First-principles data

hybrid DFT (HSE06) gives NiCu2O3 [Pmmn, orthorhombic] (remark: not the ground state; doubtful) a calculated energy gap of 1.44 eV. HSEsol predicts that a (010)-oriented ordered Cd0.5Zn0.5O surface [Pna21, orthorhombic] (13.7-Å-thick slab) has a calculated energy gap of 1.88 eV. r2SCAN+SOC predicts that a (100)-oriented WTaN surface [P4/nmm, tetragonal] (6.1-Å-thick slab) has a calculated energy gap of 0.00 eV. HSEsol gives the (100) surface of Ca2Zn3 [Immm] (4.4 Å film) a calculated energy gap of 0.00 eV. WC gives Tl3AgH4 [Imm2] a calculated energy gap of 0.00 eV. hybrid DFT (HSE06) gives a (11-20)-oriented ordered AlP0.5As0.5 surface [P-6m2, hexagonal] (7.3-Å-thick slab) a calculated energy gap of 0.00 eV. HISS+SOC gives NiCo2Te6 [P-31m, trigonal] a calculated energy gap of 0.00 eV. hybrid DFT (HSE06) predicts that In4NPAs2 [Pmm2, orthorhombic] has a calculated energy gap of 0.00 eV. hybrid DFT (HSE06) gives a (110)-oriented Mo4Nb5 surface [I4/mmm, tetragonal] (6.8-Å-thick slab) a calculated energy gap of 0.00 eV. DFT (r2SCAN) gives a (100)-oriented ordered In0.6Ga0.4P surface [I-4m2, tetragonal] (4.0-Å-thick slab) a calculated energy gap of 1.68 eV. HSEsol gives a (110)-oriented Ir5Ta4Hf surface [P4/mmm, tetragonal] (8.1-Å-thick slab) a calculated energy gap of 0.00 eV. hybrid DFT (HSE06) gives the (11-20) surface of Au2In2SnBi [R3m] (9.3 Å film) a calculated energy gap of 0.00 eV. Experiment gives bulk BiSeBr (Pnma) an optical gap of 1.5 eV (light polarised E parallel to c). LDA (VWN) predicts that a 2D sheet of bismuth selenobromide (BiSeBr) [P63mc, hexagonal] (1 layer thick) has a calculated energy gap of 1.44 eV. r2SCAN+SOC gives a (100)-oriented W2B3 surface [Imm2, orthorhombic] (9.1-Å-thick slab) a calculated energy gap of 0.00 eV. hybrid DFT (HSE06) gives the (100) surface of Zr2AuAl2 [P4/mbm] (16.4 Å film) a calculated energy gap of 0.00 eV. GW (G0W0 from PBE) predicts that NbTaS5 [C2, monoclinic] has a calculated energy gap of 0.93 eV. hybrid DFT (HSE06) predicts that a (10-10)-oriented Mo7Ta surface [R-3m, rhombohedral] (3.9-Å-thick slab) has a calculated energy gap of 0.00 eV. HSEsol gives a (010)-oriented Pd2CoHf6 surface [Amm2, orthorhombic] (13.7-Å-thick slab) a calculated energy gap of 0.00 eV. DFT (LDA) predicts that a (101)-oriented ZnRh5 surface [P4/mmm, tetragonal] (10.5-Å-thick slab) has a calculated energy gap of 0.00 eV. HSEsol predicts that Pt4Cu3Al3 [P3m1] has a calculated energy gap of 0.00 eV. DFT (r2SCAN) gives a (100)-oriented Fe2YBSi surface [I4mm, tetragonal] (7.4-Å-thick slab) a calculated energy gap of 0.00 eV. hybrid DFT (HSE06) predicts that a (11-20)-oriented NaF3 surface [R-3m, rhombohedral] (7.4-Å-thick slab) has a calculated energy gap of 4.37 eV. HISS gives a (100)-oriented HfCa2O4 surface [Pbam, orthorhombic] (11.4-Å-thick slab) a calculated energy gap of 4.26 eV. As measured, Ca2V2O7 (P-1) has a band gap of 2.67 eV (powder, UV-visible absorption edge). GW (G0W0 from PBE) gives calcium pyrovanadate (Ca2V2O7) [C2/m, monoclinic] a calculated energy gap of 5.84 eV.